Calculated properties

Rb₂NaTaS₄ (space group Fddd); DFT (r2SCAN); heat of formation: -1.42 eV/atom
CuPN₂ (space group P-4m2); AFQMC on the volume (with the RPA's size correction and r²SCAN's curve); AFQMC atomic volume: 9.56 Å³ per atom; B_0 (AFQMC): 227 GPa
NaAg₂RhF₆ (space group Fm-3m); hybrid DFT (HSE06); theoretical direct band gap: 3.04 eV
Ca₂RhOsO₆ (space group P2₁/c); DFT (r2SCAN); average volume per atom: 11.4 Å³ per atom
MgZnB₂O₅ (space group P-1); r²SCAN+rVV10; heat of formation: -2.54 eV/atom
HfNbIr₄B₄ (space group P1); DFT (r2SCAN); heat of formation: -0.64 eV/atom
YC₆Te₂ (space group P-3m1); r²SCAN+rVV10; calculated density: 4.11 g/cm3; atomization energy per atom: 6.54 eV/atom; total DOS at the Fermi energy: 0.38 per eV per atom
W₆OsBe (space group Pm-3); DFT (r2SCAN); calculated density: 17.95 g/cm3; atomization energy per atom: 7.33 eV/atom; total DOS at the Fermi energy: 0.71 per eV per atom
CsCl-type LiPd; DFT (r2SCAN); theoretical VBM–CBM gap: 0.00 eV
NaAu2Zn3 (space group P6/mmm); DFT (r2SCAN); shear modulus: 25 GPa; tensile modulus: 67 GPa
ScInSe₂ (space group R-3m); r²SCAN+rVV10 (remark: the crystal is unstable); decomposition energy for Se(s) loss: 1.02 eV per Se atom
ZnMn₄S₅ (space group I-4); r²SCAN+rVV10; average volume per atom: 20.7 Å³ per atom
Ga3VO7 (space group R3m); hybrid DFT (HSE06); theoretical VBM–CBM gap: 5.00 eV
Rb₇Mn₄F₁₈ (space group R3m); r²SCAN+U; calculated density: 3.12 g/cm3; formation energy ΔE_cp relative to the most competing phases: 54 meV/atom
RbCuCl3 (space group Pbcn); DFT (PBE); maximum local magnetic moment: 0.51 μ_B; net magnetization: 0.00 T; energy gain of the FM state over the most stable alternative spin configuration: -6 meV per magnetic atom
caesium tetrafluoroaluminate (space group P-62m); r²SCAN+rVV10; calculated density: 4.18 g/cm3; formation energy ΔE_cp relative to the most competing phases: -15 meV/atom; atomization energy per atom: 5.04 eV/atom
BaCdSi (space group I4₁md); PBEsol, harmonic; lowest zone-centre optic phonon wavenumber calculated with PBEsol (negative when imaginary): 59 cm-1; PBEsol wavenumber of the highest mode at q = 0 with no LO-TO correction: 260 cm-1; minimum phonon wavenumber over wave vectors that double the unit cell (DFT-PBEsol, negative when imaginary): 37 cm-1; PBEsol minimum phonon frequency ω_min (negative if imaginary, otherwise set to 0): 0 cm-1; maximum phonon frequency (PBEsol): 262 cm-1; ⟨ω_ph⟩ from PBEsol: 120 cm-1
MnFeNiAs (space group Cmcm); DFT (r2SCAN); heat of formation: -0.25 eV/atom
Ag₂CuO₂ (space group Immm); DFT (r2SCAN); total magnetic moment per atom: 0.00 μB/atom
Li₄Sr₃Sb₄ (space group Immm); DFT (PBE); average volume per atom: 26.3 Å³ per atom; vs lab value: volume = 26.35 Å³/atom (diffraction)
rock-salt barium monosulfide (space group Fm-3m); hybrid DFT (HSE06); theoretical direct band gap: 3.25 eV; vs lab value: smallest direct gap = 3.94 eV (NaCl structure, 2 K, at X)
CsMoF₄ (space group P4/mmm); r²SCAN+U; heat of formation: -2.91 eV/atom
YFeCo₄ (space group Cmmm); DFT (r2SCAN); total magnetic moment per atom: 1.49 μB/atom
Ag7Ni2Cl11 (space group C2/m); r²SCAN+U (remark: the magnetic order is undecided); total magnetic moment per atom: 0.20 μB/atom
SnIr₂S₃ (space group P2₁); r²SCAN+rVV10; average volume per atom: 16.9 Å³ per atom
KNaMoO4 (space group P3); DFT (r2SCAN); total magnetic moment per atom: 0.00 μB/atom
Ti2AgAl (space group I4/mmm); DFT (PBEsol); ω_log: 17.6 meV; defect-free London length λ_L: 50 nm; intrinsic coherence length ξ_0: 114 nm; relative spread of the superconducting gap Δ_k across the Fermi surface: 57 %; electron–phonon coupling constant times mean square phonon energy: 264 meV²
CaMgAu (space group Pnma); DFT (PBE); total magnetic moment per atom: 0.00 μB/atom
IrB₃S₃ (space group R3m); DFT (r2SCAN); total magnetic moment per atom: 0.00 μB/atom
ScBC (space group P6₃/mmc); r²SCAN+rVV10; average volume per atom: 8.9 Å³ per atom
LuCu2ScS4 (space group Pmc21); hybrid DFT (HSE06); theoretical direct band gap: 2.48 eV
YPd2Sb (space group Fm-3m); DFT (r2SCAN); average volume per atom: 19.4 Å³ per atom